zircon-type yttrium vanadate | PBEsol | bulk modulus: 138 GPa; vs measured: bulk modulus 138 GPa
LiAgCl2 (space group P4/mmm) | PBEsol | bulk modulus: 47 GPa
Mg$_4$Tl$_3$Ag (space group Im$\bar{3}$m, #229) | PET-OMAD-S (machine-learned potential) | bulk modulus: 45 GPa
CuAu-ordered GaAlN$_2$ | PBEsol | bulk modulus: 194 GPa
Sr2CaNBi (space group P4/mmm) | PBEsol | bulk modulus: 51 GPa
Ba$_2$Mg$_4$Bi$_3$As (space group Cm, #8) | PBEsol | bulk modulus: 38 GPa
B3 beryllium monosulfide, +1% uniaxial strain along [110] | PBEsol | bulk modulus: 96 GPa; vs measured: unstrained BeS (F-43m): bulk modulus 105 GPa
technetium (Tc) (space group Fm$\bar{3}$m, #225) | r2SCAN | bulk modulus: 318 GPa; vs measured: Tc (P63/mmc): bulk modulus 288 GPa (X-ray diffraction in a diamond anvil cell to 67 GPa)
GaF3 (space group R-3c) | PBEsol | bulk modulus: 40 GPa; vs measured: bulk modulus 28 GPa (powder, angle-dispersive X-ray diffraction up to 10 GPa)
B2 CoAl (space group Pm-3m) | PBEsol | bulk modulus: 196 GPa; vs measured: bulk modulus 162 GPa
Mo$_2$CSi (space group P$\bar{6}$m2, #187) | r2SCAN | bulk modulus: 269 GPa
Ru$_5$Ir (space group R32, #155) | PBEsol | bulk modulus: 357 GPa
ZrWSi (space group P3m1) | PET-OMat-S (machine-learned potential) | bulk modulus: 143 GPa
NbCo$_2$Ga (space group P4/mmm, #123) | MACE-MPA-0 (machine-learned potential) | bulk modulus: 182 GPa
ScCu (space group Pm$\bar{3}$m, #221), on the lattice of ScAu | PET-OMAD-S (machine-learned potential) | bulk modulus: 56 GPa
Nb₂WCN₂ (space group No. 156) | r2SCAN | bulk modulus: 347 GPa
BeCdSeTe (space group Pmm2, #25) | PBEsol | bulk modulus: 56 GPa
Zn$_4$SeTe$_3$ (space group P$\bar{4}$m2, #115) | PET-OMAD-S (machine-learned potential) | bulk modulus: 51 GPa
LiMgPdSn (space group F$\bar{4}$3m, #216) | PBEsol | bulk modulus: 84 GPa
Pt2CuAg (space group P4/mmm) | PBEsol | bulk modulus: 205 GPa
ScInN$_2$ (space group R$\bar{3}$m, #166) | PBEsol | bulk modulus: 196 GPa
In$_2$AlN$_3$ (space group P$\bar{3}$m1, #164) | PBEsol | bulk modulus: 202 GPa
CdHgSeTe (space group P3m1, #156) | PBEsol | bulk modulus: 45 GPa
InGaAlN$_3$ (space group P3m1, #156) | PBEsol | bulk modulus: 169 GPa
TaNb$_2$B$_6$ (space group R$\bar{3}$m, #166) | PET-OMAD-S (machine-learned potential) | bulk modulus: 258 GPa
Sc$_4$NiPd$_3$Sb$_4$ (space group P$\bar{4}$3m, #215) | PBEsol | bulk modulus: 112 GPa
Ge$_2$STe (space group R3m, #160) | rev-vdW-DF2 | bulk modulus: 39 GPa
half-Heusler HfNiSi | PBEsol | bulk modulus: 168 GPa
K₂NaRhF₆ (space group No. 225) | CHGNet 0.3.0 (machine-learned potential) | bulk modulus: 42 GPa
WV$_2$ (space group Fd$\bar{3}$m, #227) | PET-MAD-S 1.6 (machine-learned potential) | bulk modulus: 205 GPa
TiWN (space group P3m1) | r2SCAN | bulk modulus: 276 GPa
antifluorite dilithium selenide, -1.6% uniaxial strain along [001] | PBEsol | bulk modulus: 36 GPa